Computed values

Within DFT-PBEsol, Sr2Mn3Sb2O2 in I4/mmm (spins ferromagnetic) is found to have a heat of formation of -1.14 eV/atom.

Within MACE-MPA-0 (machine-learned potential), Ni5Al in #59 is found to have a heat of formation of -0.26 eV/atom.

P4Se2S3 in #15 was studied in rev-vdW-DF2, where its heat of formation equals -0.05 eV/atom.

La4MgIn3 in #166 was studied in DFT (LDA) (remark: doubtful: it includes the strain energy of another functional's geometry), where its heat of formation equals -0.43 eV/atom.

Within SevenNet-l3i5 (machine-learned potential), Nb2SiC in #194 is found to have a heat of formation of -0.59 eV/atom.

monoclinic copper germanium sulfide was studied in PET-OMat-S (machine-learned potential), where its heat of formation equals -0.33 eV/atom. In the lab, Cu2GeS3 (Cc) shows a formation enthalpy of -213.7 kJ/mol, or -0.3691 eV/atom (298 K, EMF with Cu4RbCl3I2 solid electrolyte).

CaCuBi in #62 was studied in PET-OMat-S (machine-learned potential), where its heat of formation equals -0.45 eV/atom.

Within DFT-HSE06, Ti2CSn in Ama2 (remark: doubtful: it includes the strain energy of another functional's geometry) is found to have a heat of formation of 0.29 eV/atom.

AuZn2Pb in #123 was studied in DFT-HSE06 (remark: doubtful: it includes the strain energy of another functional's geometry), where its heat of formation equals 0.00 eV/atom.

Within rev-vdW-DF2, Zr4SnTe10 in #12 is found to have a heat of formation of -0.73 eV/atom.

Within DFT-r2SCAN, ordered Cs0.5Rb1.5CuSn in #6 is found to have a heat of formation of -0.05 eV/atom.

Within PET-OMat-S (machine-learned potential), V6NiP in P3 is found to have a heat of formation of -0.39 eV/atom.

MgTi3C in #221 was studied in WC, where its heat of formation equals -0.37 eV/atom.

K2MnSe2 in #72 was studied in PET-OMat-S (machine-learned potential) (remark: not the ground state), where its heat of formation equals -0.96 eV/atom.

Within DFT-r2SCAN, Lu2Cu2SrPbS6 in Amm2 is found to have a heat of formation of -1.62 eV/atom.

Within optB88-vdW, Ti2ZrSiGe5 in #5 (remark: doubtful: it includes the strain energy of another functional's geometry) is found to have a heat of formation of -0.39 eV/atom.

Within r2SCAN+rVV10, VMo2Se2Te4 in P3m1 is found to have a heat of formation of -0.46 eV/atom.

AuCl3 (gold trichloride) in #14 was studied in HSE06+D3(BJ) (remark: doubtful: it includes the strain energy of another functional's geometry), where its heat of formation equals -0.28 eV/atom. In experiments on it, the formation enthalpy is -117.6 kJ/mol, or -0.3047 eV/atom (298.15 K).

MgMnSi in #129 was studied in SevenNet-0 (machine-learned potential) (remark: doubtful: it relaxed to a cell whose proportions differ from the given one's by over 8%), where its heat of formation equals -0.17 eV/atom.

Within MACE-MPA-0 (machine-learned potential), V2Mn in I4/mmm is found to have a heat of formation of -0.25 eV/atom.

Within DFT (LDA), CaMg2CdSe4 in #69 (remark: doubtful: it includes the strain energy of another functional's geometry) is found to have a heat of formation of -1.30 eV/atom.

Within PET-OMat-S (machine-learned potential), Al2BP2As in I-4m2 is found to have a heat of formation of -0.25 eV/atom.

NiIr2Cu5 in #47 was studied in DFT-PBEsol, where its heat of formation equals 0.11 eV/atom.

Hg3ZrSe2Br6 in #14 was studied in DFT-r2SCAN, where its heat of formation equals -1.03 eV/atom.

Hg2Cd2S3Te in Cm was studied in DFT (LDA) (remark: doubtful: it includes the strain energy of another functional's geometry), where its heat of formation equals -0.38 eV/atom.

BaRh3Zn2 in #191 was studied in r2SCAN+SOC, where its heat of formation equals -0.35 eV/atom.

Cr2Rh3 in #139 was studied in DFT (LDA) (remark: doubtful: it includes the strain energy of another functional's geometry), where its heat of formation equals -0.06 eV/atom.

ordered Cs0.25Rb0.75GdSe2 in #166 was studied in MACE-MPA-0 (machine-learned potential), where its heat of formation equals -1.76 eV/atom.

Ag8Pb in I4/mmm was studied in SOGGA11, where its heat of formation equals 0.01 eV/atom.

Within PET-OMat-S (machine-learned potential), ordered Cd0.375Hg0.25Zn0.375S in #156 is found to have a heat of formation of -0.55 eV/atom.

MnPt5 in #38 was studied in PET-OMat-S (machine-learned potential), where its heat of formation equals -0.17 eV/atom.

Nb3SnO6 in P6322 was studied in DFT-r2SCAN, where its heat of formation equals -2.37 eV/atom.